DFT results

1. MnFe8 (I4/mmm): r²SCAN largest atomic moment 3.56 μB, magnetisation 1.84 T, size of the spin polarisation at Fermi level 54 %, lead of parallel spins over the best other order -14 meV per magnetic atom
2. Cu<sub>6</sub>FeO<sub>8</sub> (Fm-3m): r²SCAN+U+rVV10 (remark: the magnetic order is undecided) largest atomic moment 4.07 μB, magnetisation 0.25 T, size of the spin polarisation at Fermi level 67 %, lead of parallel spins over the best other order -38 meV per magnetic atom
3. Y<sub>2</sub>Co<sub>2</sub>Al (Immm): r²SCAN (remark: the magnetic order is undecided) largest atomic moment 1.49 μB, magnetisation 0.28 T, size of the spin polarisation at Fermi level 19 %, lead of parallel spins over the best other order 3 meV per magnetic atom
4. CoNi<sub>3</sub> (R-3m): r²SCAN largest atomic moment 1.97 μB, magnetisation 1.10 T, size of the spin polarisation at Fermi level 73 %, lead of parallel spins over the best other order 24 meV per magnetic atom [experiment: CoNi3 (alloy, Fm-3m): ordered moment = 1.9 μB (for Co, neutron diffuse scattering); CoNi3 (Fm-3m): saturation moment per atom = 0.9 μB (extrapolated to 0 K and infinite field, magnetic induction)]
5. Fe<sub>4</sub>Ni<sub>5</sub> (I4/mmm): r²SCAN largest atomic moment 3.04 μB, magnetisation 1.80 T, size of the spin polarisation at Fermi level 69 %, lead of parallel spins over the best other order 73 meV per magnetic atom
6. FeIrO<sub>4</sub> (I4<sub>1</sub>md): r²SCAN+U largest atomic moment 3.89 μB, magnetisation 0.00 T, size of the spin polarisation at Fermi level 0.00 %, lead of parallel spins over the best other order -44 meV per magnetic atom
7. Ti<sub>2</sub>Zn<sub>2</sub>In (P4/m): r²SCAN largest atomic moment 0.56 μB, magnetisation 0.00 T, size of the spin polarisation at Fermi level 0.00 %, lead of parallel spins over the best other order -10 meV per magnetic atom
8. Cs<sub>4</sub>KHg<sub>3</sub>F<sub>12</sub> (Im-3m): r²SCAN largest atomic moment 0.12 μB, magnetisation 0.03 T, size of the spin polarisation at Fermi level 99 %
9. wolframite-type FeWO<sub>4</sub>: r²SCAN+U largest atomic moment 3.45 μB, magnetisation 0.00 T, lead of parallel spins over the best other order -5 meV per magnetic atom [experiment: ordered moment = 4.75 μB (for Fe, 30 K, neutron powder diffraction)]
10. ZrV<sub>3</sub>O<sub>9</sub> (Cc): HSE06 (remark: the magnetic order is undecided) largest atomic moment 0.66 μB, magnetisation 0.05 T, lead of parallel spins over the best other order 0.0 meV per magnetic atom
11. Fe<sub>2</sub>AlB<sub>2</sub> MAB phase: r²SCAN largest atomic moment 1.56 μB, magnetisation 0.77 T, size of the spin polarisation at Fermi level 77 %, lead of parallel spins over the best other order 15 meV per magnetic atom [experiment: ordered moment = 1.19 μB (powder, for Fe, 2 K, saturation magnetization per Fe atom), net moment = 0.48 μB/atom (at 2 K, by magnetometry, on a single crystal)]
12. LiCo<sub>2</sub>Ni<sub>5</sub> (Fmm2): r²SCAN largest atomic moment 2.01 μB, magnetisation 0.97 T, size of the spin polarisation at Fermi level 62 %, lead of parallel spins over the best other order 68 meV per magnetic atom
13. Eu<sub>3</sub>HgO (Pm-3m): r²SCAN largest atomic moment 6.74 μB, magnetisation 2.09 T, size of the spin polarisation at Fermi level 55 %, lead of parallel spins over the best other order 26 meV per magnetic atom
14. CsK<sub>2</sub>CoO<sub>2</sub> (I4/mmm): r²SCAN largest atomic moment 1.69 μB, magnetisation 0.00 T, lead of parallel spins over the best other order -4 meV per magnetic atom
15. Lu<sub>2</sub>Cu(SO<sub>4</sub>)<sub>2</sub>(TeO<sub>3</sub>)<sub>2</sub> (P-1): r²SCAN+rVV10 largest atomic moment 0.69 μB, magnetisation 0.00 T, lead of parallel spins over the best other order -1 meV per magnetic atom
16. FeRh<sub>3</sub> (P6<sub>3</sub>/mmc): r²SCAN largest atomic moment 3.36 μB, magnetisation 0.00 T, size of the spin polarisation at Fermi level 0.00 %, lead of parallel spins over the best other order -73 meV per magnetic atom
17. ScCrTeO6 (P-31c): HSE06 largest atomic moment 2.44 μB, magnetisation 0.00 T, lead of parallel spins over the best other order -5 meV per magnetic atom
18. Y<sub>3</sub>NiSn<sub>2</sub> (Pnma): r²SCAN (remark: the magnetic order is undecided) largest atomic moment 0.10 μB, magnetisation 0.06 T, size of the spin polarisation at Fermi level 4 %
19. Mn<sub>2</sub>Fe<sub>3</sub>Al<sub>4</sub> (I4/mmm): r²SCAN largest atomic moment 2.93 μB, magnetisation 0.00 T, size of the spin polarisation at Fermi level 0.00 %, lead of parallel spins over the best other order -93 meV per magnetic atom
20. ScWO4 (Cmmm): r²SCAN+U largest atomic moment 0.45 μB, magnetisation 0.00 T, lead of parallel spins over the best other order -2 meV per magnetic atom
21. MnFe5Co6 (Immm): r²SCAN largest atomic moment 3.39 μB, magnetisation 2.42 T, size of the spin polarisation at Fermi level 45 %, lead of parallel spins over the best other order 127 meV per magnetic atom
22. Ruddlesden–Popper Ca<sub>3</sub>Mn<sub>2</sub>O<sub>7</sub> (Cmc2<sub>1</sub>): r²SCAN+U largest atomic moment 2.52 μB, magnetisation 0.00 T, lead of parallel spins over the best other order -25 meV per magnetic atom
23. Pr<sub>5</sub>Sn<sub>3</sub> (P6<sub>3</sub>/mcm): r²SCAN (remark: 4f moments left out; the magnetic order is undecided) largest atomic moment 0.08 μB, magnetisation 0.03 T, size of the spin polarisation at Fermi level 9 %, lead of parallel spins over the best other order 0.0 meV per magnetic atom
24. Ba<sub>2</sub>MnO<sub>4</sub> (I4/mmm): r²SCAN largest atomic moment 2.47 μB, magnetisation 0.00 T, lead of parallel spins over the best other order -46 meV per magnetic atom